DFT-PBEsol run on Mg4AlSe5 in I4/mmm finished: volume = 20 A^3/atom
DFT-PBEsol run on AlZr3O in Cmcm, (001) plane strained biaxially by +0.5% finished: volume = 17 A^3/atom
DFT (r2SCAN) run on TlBa2PCl2 in P-6m2, (0001) plane strained biaxially by +1.5% finished: volume = 36 A^3/atom
DFT (r2SCAN) run on CuGdO3 in R-3c finished: volume = 11 A^3/atom
HSE06+D3 run on In4Te2SeS in R3m finished: volume = 32 A^3/atom
MS-B86bl run on AlZr4Mg3 in P4/mmm finished: volume = 21 A^3/atom
DFT-PBEsol run on InAg5F8 in C2/m finished: volume = 16 A^3/atom
BEEF-vdW run on HgCsN3O6 in R3 finished: volume = 17 A^3/atom
SCAN+rVV10 run on In2AuTi in P4/mmm finished: volume = 19 A^3/atom
hybrid DFT (HSE06) run on θ-tantalum(III) nitride in P-6m2 finished: volume = 11 A^3/atom [expt.: volume = 10.78 Å³/atom (diffraction)]
DFT-PBEsol run on Ti4CaSrO10 in P1, (100) plane strained biaxially by -3% finished: volume = 12 A^3/atom
DFT-PBEsol run on IrLiSi2O6 in R3 finished: volume = 9 A^3/atom
DFT-PBEsol run on ZrTeSe in P1, P1 order with 67% unlike pairs finished: volume = 23 A^3/atom
hybrid DFT (HSE06) run on BiAgSrBa in F-43m, (111) plane strained biaxially by +2% finished: volume = 36 A^3/atom
hybrid DFT (HSE06) run on zinc monosulfide in P6_3mc finished: volume = 20 A^3/atom [expt.: ZnS (16-layer polytype, P63mc): volume = 19.78 Å³/atom (diffraction)]
SevenNet-0 (machine-learned potential) run on lead(II) zirconate in R-3 finished: volume = 18 A^3/atom [expt.: PbZrO3 (Pbam): volume = 14.27 Å³/atom (100 K, diffraction)]